Computed values

formula; symmetry; system; experimental value; functional; remark; result
Mg2 O6 Sr1 Te1; R-3; -; -; AFQMC; -; cohesive energy (E_coh) 4.706 eV per atom
Cl6 Rb3 Y1; R-3; -; -; r2SCAN; -; static dielectric constant ε0 5.8
Cu3 K3 P2; R-3m; -; -; r2SCAN+D4; -; static dielectric constant ε0 10.8
AcHgO6I; P312; +1.5% biaxial strain in the (0001) plane; -; HSE06; -; theoretical Eg 2.97 eV
Mg3ZnO4; Cmmm; +2% biaxial strain in the (001) plane; -; B3LYP; -; theoretical smallest valence-to-conduction band gap at the same k-point 5.522 eV
Ba1 F6 Sn1; Cmme; -; -; r2SCAN; without LO-TO splitting; highest Γ-point phonon frequency 550 cm⁻¹
Ca1 Ge3 S4; Pm; -; -; LDA; -; directionally averaged hole effective mass (harmonic mean) 0.111 m0
F1 La1 Se1; P-6m2; -; F1 La1 Se1 (P4/nmm): band gap = 2.2 eV; SCAN; -; theoretical smallest valence-to-conduction band gap at the same k-point 1.742 eV
Ca1 Pt2 Zr2; I4/mmm; -; -; PBEsol; -; "wavenumber of the lowest-lying optical phonon at the Brillouin zone centre (negative if imaginary) 103.1 cm⁻¹; phonon resistivity ρph perpendicular to c at room temperature 21.83 micro-ohm cm; ρc (phonon-limited, 300 K) 18.01 micro-ohm cm; electron-phonon interaction constant lambda 0.209; electron mean free path (EMFP) at room temperature 11.91 nm"
BaMgPtGe2; I-4m2; -; -; PBEsol; without LO-TO splitting; highest Γ-point phonon frequency 277 cm⁻¹
Al1 La1 Pd2; Pmmn; -; -; N12; -; volume per atom 20.5 Å^3/atom
Cu1 Pt1 W1; P4/nmm; +2% biaxial strain in the (110) plane, other dimensions held; -; PBEsol; -; "near-Fermi-level density of states (DOS, window half-width ≈ 0.2 eV) 0.462 states/eV per atom; elastic strain energy 17.04 meV/atom; half-trace of the in-plane stress tensor (compression negative) 9.161 GPa"
Cd4BeTe5; R3m; -1% uniaxial strain along [0001]; -; PBEsol; -; volume per atom 31.6 Å^3/atom
Mg1 O5 Sn2; Cmcm; -; -; PET-OMat-S+D3(BJ) (machine-learned potential); -; volume per atom 13.3 Å^3/atom
Cu2 Ge1 S1 Se2; Imm2; -; -; PET-MAD-S 1.6 (machine-learned potential); -; B0 69 GPa
K2 S4 Sr1 Zn2; C2/m; -; -; SCAN0; -; theoretical Eg 4.12 eV
I5 Li3 Rb2; C2/m; -; -; r2SCAN; -; formation enthalpy -1.64 eV per atom
Hg5 Se4 Te1; R3m; +1.2% uniaxial strain along [0001]; -; LDA; -; "elastic strain energy 0.668 meV/atom; applied uniaxial stress (σ > 0 for tension) 0.608 GPa"
Ge1 S2 Se2 Si1; P2₁; -; -; HSE06+D3(BJ); doubtful; directionally averaged hole effective mass (harmonic mean) 1.382 m0
As1 B4 P1 Sb2; Pmm2; at 2 GPa; -; PBEsol; -; volume per atom 14.8 Å^3/atom
K1 Li1 Na1 Se4 V1; I-4; -; -; PBEsol; doubtful: the cell and its end members may not have kept one structure; alloy formation enthalpy from the I-42m parent compounds KNa₂VSe₄ and KLi₂VSe₄ -6.536 meV/atom
LaRhPb3; I4mm; -; -; r2SCAN; -; volume per atom 27.7 Å^3/atom
Cd1 Se4 Sn1 Zn1; I-4; -; -; WC; -; formation enthalpy -0.47 eV per atom
Na2 Ni1 O4 Zn1; P2/m; -2.4% uniaxial strain along [100]; -; HISS; -; "elastic strain energy 4.332 meV/atom; applied uniaxial stress (σ > 0 for tension) -5.833 GPa"